When AgCuSc2S4 (I-42m) is calculated with HSE06, the calculated Eg is 2.53 eV.
We ran HSE06 on TaVGa (Imma) (-1% biaxial strain in the (100) plane) and found that its minimum optical phonon frequency ω_min at the Γ point (imaginary modes negative) is 120.9 cm-1.
When Ga3B4P7 (I-4m2) (-3% biaxial strain in the (100) plane, other dimensions held) is calculated with MACE-MPA-0 (machine-learned potential), the strain-induced change in total energy is 23.33 meV/atom and the mean biaxial stress (tension positive) is -8.942 GPa.
We ran PBEsol on Ni5GeAl (P4/mmm) and found that its minimum optical phonon frequency ω_min at the Γ point (imaginary modes negative) is 138.1 cm-1.
When RhCuAl (P-3m1) is calculated with HSE12, the mean density of states in a window of roughly ±0.2 eV centred on EF is 0.386 states/eV per atom.
In the lab, KAs4O6I (P6/mmm) shows a volume of 18.35 Å³/atom (diffraction). We ran PBEsol on KAs4O6I (P6/mmm) and found that its average volume per atom is 18.5 Å^3/atom.
We ran AM05 on MoCuZn (P4mm) (cell parameters taken from MoIrZn) and found that its mean density of states in a window of roughly ±0.2 eV centred on EF is 0.457 states/eV per atom.
When Ba2Ag2O3 (C2/m) is calculated with RS-DDH, the calculated Eg is 3.77 eV.
When rock-salt TaC (Fm-3m) is calculated with PBEsol, the mean density of states in a window of roughly ±0.4 eV centred on EF is 0.310 states/eV per atom.
We ran PBEsol on RbNa2BiBr6 (R3) and found that its formation energy per atom is -1.40 eV atom⁻¹.
We ran PBEsol on CsRbCa2Bi2 (P4mm) and found that its minimum optical phonon frequency ω_min at the Γ point (imaginary modes negative) is 42.87 cm-1.
When CoNi5 (P-62m) is calculated with PBEsol+SOC, the magnetization M is 0.82 μB/atom.
Measurements on Si (Cmcm) find a = 3.818, b = 10.692, c = 12.637 Å (powder X-ray diffraction, on the paper's own axes). Measurements on unstrained Si (Si24, Cmcm) find a density of 2.163 g/cm³. We ran HSE06 on open-framework Si (Si24) (Cmcm) (-0.8% uniaxial strain along [010]) and found that its unit-cell edge length a is 3.834 Å, its b lattice parameter is 10.61 Å, its unit-cell edge length c is 12.71 Å, its density is 2.165 g/cc, its average nearest-neighbour interatomic distance is 2.331 Å and its distance from silicon to the closest atom in its first coordination shell is 2.323 Å.
We ran PBEsol on RhPtZnIn (Pmmm) (remark: without LO-TO splitting) and found that its highest Γ-point phonon frequency is 226 cm-1.
We ran r²SCAN on CuPO2 (I-42d) (on the lattice of CuBO2) and found that its minimum optical phonon frequency ω_min at the Γ point (imaginary modes negative) is -855.6 cm-1.
When PdRuF6 (R-3) is calculated with PBEsol, the C44 is 38.00 GPa, the Hill-averaged Poisson ratio is 0.246, the longitudinal sound speed in the polycrystalline material is 3.568 km/s, the speed of sound (shear waves, polycrystal) is 2.071 km/s and the Debye temperature ΘD from the average sound velocity is 292.4 K.